MoSeTe (space group P$\bar{6}$m2)
functional: r2SCAN+D3(BJ)
bulk modulus: 46 GPa

MoS$_{7}$SeTi$_{3}$ (space group P3m1), +2.4% axial strain in the [11$\bar{2}$0] direction
functional: PBE+D3(BJ)
volume: 18.5 Å³ per atom

marcasite-type As$_{2}$Ru (space group Pnnm), -1.5% axial strain in the [010] direction
functional: r2SCAN
remark: without LO-TO splitting
highest zone-center phonon frequency: 310 cm⁻¹

Mo2Co (space group Fm-3m)
functional: EAM (force field)
remark: doubtful: the cell is unstable against strain in DFT
shear modulus (Hill average): 37.45 GPa
Young's modulus (Hill average): 104.2 GPa
elastic constant C11: 218.8 GPa
elastic constant C12: 130.6 GPa
elastic constant C44: 33.57 GPa
Poisson's ratio (Hill average): 0.392

Bi$_{2}$Cl$_{2}$SbTa (space group P$\bar{6}$m2)
functional: rev-vdW-DF2
remark: doubtful: it includes the strain energy of another functional's geometry
formation energy: -0.12 eV per atom

AsSbSeTe2 (space group Imm2)
functional: PBEsol
volume: 26.6 Å³ per atom

O$_{8}$SiSn$_{3}$ (space group Pmm2)
functional: SCAN
remark: doubtful: it includes the strain energy of another functional's geometry
energy relative to the Immm order: 22.87 meV/atom

H12CuSnN2O6 (space group P-1), -1.5% biaxial strain in the (100) plane
functional: r2SCAN+D3(BJ)
remark: doubtful
mean electron effective mass: 3.51 electron masses

fcc Cu
functional: PBEsol
density: 9.337 g/cm³
mean distance to the nearest neighbour: 2.519 Å
lattice constant a: 3.562 Å
mean distance from the Cu site to its 12 nearest neighbours: 2.519 Å
experimental value: density = 8.96 g/cm³ (cubic, 298 K), a = 3.615 Å (291 K, X-ray diffraction)

Fe$_{3}$Ge$_{6}$Mo$_{3}$Zr (space group Cmm2), +3.6% [010]/[100] shear strain
functional: PBE
remark: not the ground state
mean distance to the nearest neighbour: 2.603 Å
shortest distance from Ge to its first shell of neighbours: 2.544 Å
longest distance from Ge to its first shell of neighbours: 2.892 Å

GeS$_{2}$Se$_{2}$Ti, ultrathin sheet, in the unit cell of SnGeS$_{2}$Se$_{2}$
functional: PBEsol
calculated band gap: 0.00 eV

Rb5Cl4I (space group P4/mmm), at 1.5 GPa
functional: MACE-MPA-0 (machine-learned potential)
lowest optical phonon at the zone centre (negative if imaginary): -56.22 cm⁻¹

Ge$_{7}$Sn (space group P$\bar{4}$3m), in the unit cell of SnSi$_{7}$
functional: GFN1-xTB (tight binding)
calculated band gap: 0.00 eV
experimental value: Ge7Sn (alloy, Fd-3m): band gap = 0.49 eV (film, 4 K, photoluminescence peak)

Br$_{2}$Pb (space group R$\bar{3}$m)
functional: r2SCAN0
calculated smallest direct gap: 4.344 eV
experimental value: Br2Pb (Pnma): band gap = 4.23 eV (from exciton spectrum)

As$_{3}$Ga$_{4}$In$_{2}$Sb$_{3}$ (space group P3m1)
functional: PBE
formation energy: -0.19 eV per atom

WMoSe4 (space group P-6m2), +2% biaxial strain in the (0001) plane, other dimensions held
functional: GFN1-xTB (tight binding)
remark: doubtful: it relaxed to a cell whose proportions differ from the given one's by over 8%; without LO-TO splitting
highest zone-center phonon frequency: 296 cm⁻¹

hexagonal delafossite CuO$_{2}$Sc, in the unit cell of CuInO$_{2}$
functional: LDA
lowest optical phonon at the zone centre (negative if imaginary): 65.03 cm⁻¹

MgI2, sheet
functional: AM05
electron affinity: 2.67 eV

HfO$_{8}$Ti$_{3}$ (space group Cmmm), +1.5% axial strain in the [010] direction
functional: GFN1-xTB (tight binding)
energy relative to the unstrained cell: 1.602 meV/atom
uniaxial stress, positive in tension: 3.466 GPa

LuO$_{8}$ScTa$_{2}$ (space group P2)
functional: SCAN
remark: doubtful: the cell isn't fully relaxed
volume: 12.0 Å³ per atom

BiCu$_{2}$S$_{3}$ (space group P2$_{1}$/c)
functional: PBEsol
shortest distance from S to its first shell of neighbours: 2.122 Å
longest distance from S to its first shell of neighbours: 2.282 Å

Li$_{4}$PbSnZn$_{2}$ (space group R$\bar{3}$m)
functional: SevenNet-l3i5 (machine-learned potential)
formation energy: -0.24 eV per atom

L12 Ga$_{3}$Lu
functional: PBEsol
remark: without LO-TO splitting
highest zone-center phonon frequency: 185 cm⁻¹

Ag$_{2}$LaMg (space group Fm$\bar{3}$m)
functional: PET-OMat-S (machine-learned potential)
volume: 23.9 Å³ per atom

Mo4GaSe8 (space group F-43m)
functional: PBE
largest spin moment on one atom: 0.000 μB

CrN$_{2}$Ta (space group Imm2)
functional: MACE-MPA-0 (machine-learned potential)
volume: 9.7 Å³ per atom

Ni$_{3}$Pd (space group R$\bar{3}$m)
functional: PW91
density of states within about 0.2 eV of the Fermi level: 1.562 states/eV per atom
mean Fermi velocity: 2.629 10⁵ m/s
spin polarisation near the Fermi level: -75.70 %
largest spin moment on one atom: 0.731 μB

ScSi$_{2}$V (space group Pmc2$_{1}$), +4.5% axial strain in the [001] direction
functional: WC
density of states within about 0.2 eV of the Fermi level: 0.428 states/eV per atom

3R-MoSSe (space group R3m)
functional: LDA
volume: 18.3 Å³ per atom

WMoS2Se2 (space group P-6m2)
functional: LDA
calculated band gap: 0.76 eV
experimental value: WMoS2Se2 (alloy, P63/mmc): optical gap = 1.74 eV (nanostructure, UV-Vis absorbance)

NbO$_{5}$Ta (space group P2$_{1}$/m)
functional: PBE
calculated band gap: 2.17 eV

O$_{6}$Pb$_{2}$SnZr (space group P4/mmm)
functional: SevenNet-l3i5 (machine-learned potential)
bulk modulus: 150 GPa